CuCoTiO4 [Imma] / DFT (PBEsol) / mean atomic volume 9.9 Å3/atom
Sn3Ge2Si [P3m1] / MACE-MPA-0 (machine-learned potential) / mean atomic volume 28.0 Å3/atom
wurtzite BP / PET-OMat-S+D3(BJ) (machine-learned potential) / mean atomic volume 11.4 Å3/atom; vs expt.: BP (F-43m): volume = 11.77 Å³/atom (diffraction)
CuIr [P-6m2] / DFT (PBEsol) / mean atomic volume 13.1 Å3/atom
β-InSe / PBE+D3(BJ) / mean atomic volume 29.5 Å3/atom
NaInO [P4/mmm] / PBE+rVV10L / mean atomic volume 17.1 Å3/atom
ordered Zr₀.₂₅Ti₀.₇₅N [Pm-3m], under uniaxial strain of -2% in the [001] direction / DFT (PBEsol) / mean atomic volume 9.9 Å3/atom
Co₃Ru₃WTa [P4mm] / DFT (PBEsol) / mean atomic volume 12.8 Å3/atom